Calculated properties

Q: What does LDA give for BiAlF6 (space group R-3, rhombohedral) (remark: doubtful)?
A: The hole effective mass mh* harmonically averaged over directions is 5.831 mₑ.

Task: estimate the r²SCAN result for TaPt (space group Cmcm, orthorhombic) (-1.5% biaxial strain in the (010) plane).
Answer: calculated bandgap energy 0.00 eV
As measured, unstrained TaPt (phase not stated) has a band gap of 0 eV (a metal, no gap).

Q: What does BEEF-vdW give for NbNi6Sn (space group P4/mmm, tetragonal)?
A: The DOS within ~0.2 eV of EF is 0.655 states/eV per atom.

Q: What does CAM-B3LYP give for Ag2ScF5 (space group Immm, orthorhombic) (on the lattice of Ag2AlF5)?
A: The calculated bandgap energy is 6.54 eV.

Q: What does rVV10 give for As4Se3Te3 (space group Cm, monoclinic) (on the lattice of Sb4Se3Te3)?
A: The DOS within ~0.2 eV of EF is 0.110 states/eV per atom.

Task: estimate the PBEsol result for CeIr (space group P6_3/mmc, hexagonal).
Answer: lowest ω_opt(Γ) (< 0 if imaginary) 95.26 cm-1

Task: estimate the r²SCAN result for LaSeO3Cl (space group P21/m).
Answer: atomic volume 23.6 Å^3/atom

Q: What does r²SCAN give for Ba2MnZn2As2O2 (space group I4/mmm, tetragonal)?
A: The net spin moment is 0.54 μB per atom.

Task: estimate the HSE06 result for InAl3P3Sb (space group Amm2, orthorhombic).
Answer: calculated bandgap energy 0.52 eV

Task: estimate the r²SCAN result for BaSb2B2O7 (space group R32) (remark: without LO-TO splitting).
Answer: ω_max(Γ) 1010 cm-1

Q: What does r2SCAN+rVV10 give for MoPtNi2 (space group I-4m2, tetragonal)?
A: The ab-plane ρ × λ is 7.783 10⁻¹⁶ Ω m² and the c-axis resistivity scaling figure of merit (ρ0λ) is 22.36 10⁻¹⁶ Ω m².

Task: estimate the HSE06 result for Ni6SnAs (space group P4/mmm, tetragonal).
Answer: calculated bandgap energy 0.00 eV

Q: What does PET-OMat-S (machine-learned potential) give for Al6PAs2Sb3 (space group P3m1, trigonal)?
A: The atomic volume is 26.3 Å^3/atom.

Q: What does r²SCAN give for Cd4MgZnSe5Te (space group Cm, monoclinic) (remark: without LO-TO splitting)?
A: The ω_max(Γ) is 293 cm-1.

Q: What does r²SCAN give for AgSF6 (space group Fm-3m, cubic)?
A: The lowest ω_opt(Γ) (< 0 if imaginary) is 15.51 cm-1.

Q: What does r²SCAN give for MgCd4S5 (space group R3m) (-1.2% biaxial strain in the (11-20) plane)?
A: The atomic volume is 24.5 Å^3/atom.

Task: estimate the SevenNet-l3i5+D3(BJ) (machine-learned potential) result for Sr2ZnBi2 (space group Cmc2_1, orthorhombic) (remark: doubtful: it relaxed to a cell whose proportions differ from the given one's by over 8%).
Answer: atomic volume 32.2 Å^3/atom

Q: What does PBEsol give for Cs2CaI4 (space group I4/mmm, tetragonal)?
A: The atomic volume is 49.2 Å^3/atom.

Task: estimate the r2SCAN+SOC result for TaV2N3 (space group R32, rhombohedral).
Answer: atomic volume 9.3 Å^3/atom

Task: estimate the PET-OMat-S+D3(BJ) (machine-learned potential) result for Sb4O2S2TeSe (space group Cm) (-1% uniaxial strain along [010]) (remark: without LO-TO splitting).
Answer: ω_max(Γ) 588 cm-1

Q: What does rSCAN give for MgZn2O3 (space group I-4m2) (at 10 GPa)?
A: The calculated bandgap energy is 2.13 eV.
In the lab, MgZn2O3 (alloy, P63mc) shows a band gap of 3.99 eV (film, optical transmission).

Q: What does PBEsol give for Gd3ZrO (space group P-4m2, tetragonal) (-1.5% uniaxial strain along [001])?
A: The net spin moment is 0.00 μB per atom.

Q: What does MACE-MPA-0 (machine-learned potential) give for Ta2Mo3Ni (space group R-3m, rhombohedral)?
A: The atomic volume is 16.0 Å^3/atom.

Q: What does HSE06 give for AgPt2Ga (space group I4/mmm)?
A: The calculated bandgap energy is 0.00 eV.

Task: estimate the r2SCAN+rVV10 result for Ag2CdSnSe2Te2 (space group Fmm2, orthorhombic).
Answer: atomic volume 30.3 Å^3/atom

Task: estimate the r2SCAN+rVV10 result for MgCd3Zn2O6 (space group P3m1).
Answer: formation energy from the elements -1.59 eV atom⁻¹

Q: What does r²SCAN give for Mn3Fe5 (space group R32, rhombohedral)?
A: The crystallographic density Dx is 6.979 g/cm3, the average nearest-neighbour interatomic distance is 2.431 Å, the lattice parameter along the a axis is 6.848 Å, the average distance between Mn and its 12 nearest neighbours is 2.709 Å and the average distance between Fe and its 12 nearest neighbours is 2.662 Å.

Q: What does r2SCAN+SOC give for ReRh2 (space group Cmcm, orthorhombic) (+2% biaxial strain in the (010) plane)?
A: The calculated bandgap energy is 0.00 eV.

Q: What does r²SCAN give for Ta2AlC MAX phase (space group P63/mmc) (-3% biaxial strain in the (11-20) plane)?
A: The calculated bandgap energy is 0.00 eV.
Experimentally, unstrained Ta2AlC (211 MAX phase, P63/mmc) has a band gap of 0 eV (a metal, no gap).

Q: What does PBEsol give for Ca4SeTe3 (space group Cmmm) (-3% uniaxial strain along [010])?
A: The E_strain is 8.994 meV per atom and the σ (uniaxial, tension positive) is -3.429 GPa.

Q: What does PBEsol give for MgSc2SiO6 (space group R3)?
A: The effective mass of electrons is 2.14 mₑ.

Task: estimate the PBEsol result for HfCoGe2 (space group P4/nmm, tetragonal) (+3% biaxial strain in the (110) plane).
Answer: DOS within ~0.2 eV of EF 0.546 states/eV per atom, E_strain 24.78 meV per atom and mean in-plane stress σ∥ (positive = tensile) 8.118 GPa